Computed values

Experiment gives WO2 (P21/c) a = 4.86, c = 2.77 Å (distorted rutile, rutile-type tetragonal cell of distorted structure, on the paper's own axes). LDA predicts that monoclinic tungsten dioxide has a cell parameter a of 5.526 Å, a unit-cell parameter b of 4.862 Å, a c-axis length of 5.615 Å and an interaxial angle β of 120.81 °.
Experimentally, AgCl (Fm-3m) has a smallest direct gap of 5.15 eV (single crystal, direct transition at zone centre). rev-vdW-DF2 gives rock-salt AgCl (Fm-3m) a theoretical minimum direct energy gap of 2.93 eV.
revTPSS gives antiferroelectric orthorhombic lead hafnate a formation enthalpy of -2.55 eV per atom.
In experiments on Na2Mg(CO3)2 (R-3), the volume is 10.54 Å³/atom (diffraction). r2SCAN, at 300 K with vibrations predicts that eitelite Na2Mg(CO3)2 has an atomic volume of 10.6 Å³ per atom.
Measurements on MnTiO3 (R-3) find a highest zone-centre phonon of 684 cm⁻¹ (ilmenite, ceramic, 300 K, Raman spectroscopy). vdW-DF3-opt2 predicts that pyrophanite (manganese titanate) (R-3) (remark: without LO-TO splitting) has a highest optical phonon frequency at Γ of 628 cm-1.
Measurements on PtSe2 (P-3m1) find a volume of 20.18 Å³/atom (diffraction). r²SCAN gives PtSe2 (P-3m1) an atomic volume of 23.3 Å³ per atom.
In experiments on CaC2 (I4/mmm), the formation enthalpy is -59.8 kJ/mol (C11, 298 K). r2SCAN-L gives CaC2 (calcium carbide) (I4/mmm) a formation enthalpy of -0.16 eV per atom.
In the lab, LaAgSb2 (P4/nmm) shows a = 4.391, c = 10.848 Å (tetragonal ZrCuSi2-type, powder XRD). PBE predicts that LaAgSb2 (P4/nmm) has a cell parameter a of 4.435 Å and a c-axis length of 10.945 Å.
In the lab, EuGa2Se4 (Fddd) shows a volume of 26.18 Å³/atom (diffraction). vdW-DF2 predicts that EuGa2Se4 (Fddd) has an atomic volume of 29.2 Å³ per atom.
As measured, CaTiO3 (Pnma) has a volume of 11.17 Å³/atom (298 K, diffraction). SCAN gives cubic perovskite calcium titanate an atomic volume of 11.4 Å³ per atom.
PBEsol gives T′-Nd2CuO4 (I4/mmm) a formation enthalpy of -2.61 eV per atom.
In the lab, La2Ti2O7 (P21) shows a = 7.81, b = 5.55, c = 13.02 Å (X-ray diffraction, on the paper's own axes). vdW-DF3-opt2 predicts that La2Ti2O7 (P21) has a cell parameter a of 7.781 Å, a unit-cell parameter b of 5.542 Å, a c-axis length of 13.033 Å and an interaxial angle β of 98.62 °.
MS2 gives tetragonal CsAuCl3 perovskite (I4/mmm) a theoretical bandgap of 0.84 eV.
HSE06+D3 gives santarosaite (copper metaborate) an ion-clamped dielectric constant of 3.14.
Experiment gives BaGa4Se7 (Pc) a = 7.625, b = 6.511, c = 14.702 Å (X-ray diffraction, on the paper's own axes). r²SCAN gives BaGa4Se7 (BGSe) (Pc) a cell parameter a of 7.690 Å, a unit-cell parameter b of 6.586 Å, a c-axis length of 14.865 Å and an interaxial angle β of 120.94 °.
B3LYP gives CrB-type niobium monoboride (Cmcm) a formation enthalpy of -0.79 eV per atom.
revPBE+D3 gives cubic magnesium germanide an atomic volume of 20.7 Å³ per atom.
Experiment gives BiB3O6 (C2) a volume of 11.13 Å³/atom (diffraction). AM05 predicts that BIBO (bismuth triborate) (remark: it relaxed far from the starting structure) has an atomic volume of 12.1 Å³ per atom.
HSE06+D3 gives marcasite-type ruthenium diphosphide a theoretical minimum direct energy gap of 1.85 eV.
vdW-DF3-opt2 predicts that PtAs2 (platinum diarsenide) (Pa-3) has an elastic stiffness coefficient c33 of 302 GPa, an elastic stiffness coefficient c44 of 69.8 GPa and an elastic stiffness coefficient c66 of 69.8 GPa.
As measured, GaN (F-43m) has a band gap of 3.3 eV (cubic). HSE06 predicts that zinc-blende GaN (F-43m) has a theoretical minimum direct energy gap of 3.00 eV.
B3LYP predicts that Bi2O2Se (bismuth oxyselenide) (I4/mmm) (r2SCAN-optimized structure) has a theoretical minimum direct energy gap of 2.53 eV.
In experiments on PbFe12O19 (P63/mmc), a = 5.88, c = 23.02 Å (magnetoplumbite (M-type), 298 K). r2SCANh gives M-type hexaferrite PbFe12O19 a cell parameter a of 5.869 Å and a c-axis length of 22.972 Å.
BLYP gives Ca2Ta2O7 (calcium pyrotantalate) (C2) a cell parameter a of 12.929 Å, a unit-cell parameter b of 7.512 Å, a c-axis length of 43.330 Å and an interaxial angle β of 95.69 °.
As measured, Ca4PrO(BO3)3 (Cm) has a volume of 13.05 Å³/atom (296 K, diffraction). r2SCANh gives Ca4PrO(BO3)3 (praseodymium calcium oxyborate) (Cm) an atomic volume of 12.8 Å³ per atom.
r2SCAN+D4 predicts that L21 Ni2TiGa has a magnetic moment of 0.00 μB/atom.
B3LYP predicts that CeMoO4Cl (Pc) has a theoretical minimum direct energy gap of 3.29 eV.
PBEsol predicts that PrNi5 (P6/mmm) (remark: 4f moments left out) has a magnetic moment of 0.23 μB/atom.
Measurements on Ca4LaO(BO3)3 (Cm) find a = 8.168, b = 16.081, c = 3.63 Å (X-ray diffraction, on the paper's own axes). MS2 gives Ca4LaO(BO3)3 (lanthanum calcium oxyborate) (Cm) a cell parameter a of 8.143 Å, a unit-cell parameter b of 16.025 Å, a c-axis length of 3.627 Å and an interaxial angle β of 101.48 °.
In the lab, AlCl3 (C2/m) shows a = 5.914, b = 10.234, c = 6.148 Å (diffraction structure refinement, on the paper's own axes). PBEsol predicts that AlCl3 (C2/m) has a cell parameter a of 5.934 Å, a unit-cell parameter b of 10.276 Å, a c-axis length of 6.621 Å and an interaxial angle β of 106.49 °.
revTPSS gives ZnSO4·7H2O (P212121) a cell parameter a of 6.808 Å, a unit-cell parameter b of 11.989 Å and a c-axis length of 12.235 Å.
Measurements on MgWO4 (P2/c) find a bulk modulus of 160 GPa (wolframite, powder, high-pressure x-ray diffraction). vdW-DF-cx gives wolframite-type magnesium tungstate a compression modulus of 140 GPa.